Q: What does LDA give for ordered Ge1.5Si1.5N4 (Imm2, #44) (+1.5% isotropic strain within the (001) plane)?
A: The effective mass of electrons is 0.37 m_e.

Q: What does PBEsol give for AgBGe (P63/mmc)?
A: The mass per unit volume is 7.188 g/cm^3, the ⟨dNN⟩ is 2.319 Å, the unit cell dimension a is 3.519 Å, the cell parameter along the c axis is 8.240 Å and the Ge-site bond length averaged over the 3 nearest neighbours is 2.032 Å.

Task: estimate the LDA result for VNiSi (F-43m).
Answer: net magnetic moment μ 0.27 Bohr magnetons per atom

Task: estimate the LDA result for ScHfCu2 (P4/mmm, #123) (+1% uniaxial strain parallel to [100]).
Answer: frequency of the lowest Γ-point optical mode (negative values denote imaginary frequencies) 115.1 1/cm

Task: estimate the PET-OMat-S (machine-learned potential) result for smithsonite (zinc carbonate) (R-3c, #167).
Answer: volume per atom 9.8 Å^3/atom
As measured, it has a volume of 9.39 Å³/atom (diffraction).

Task: estimate the PBE result for Ta3NbC4 (P3m1) (on the lattice of Ta3NbN4).
Answer: computed band gap 0.00 eV

Q: What does WC give for TaMn2 (P63/mmc, #194) (-0.8% isotropic strain within the (0001) plane)?
A: The D(E) averaged from about 0.4 eV below to about 0.4 eV above EF is 1.389 states/eV per atom.

Q: What does HSE06 give for Ag2GeS3 (Cc, #9)?
A: The computed band gap is 1.41 eV.
Measurements on Ag2GeS3 (Cmc21) find a band gap of 2.04 eV (powder, UV-vis diffuse reflectance).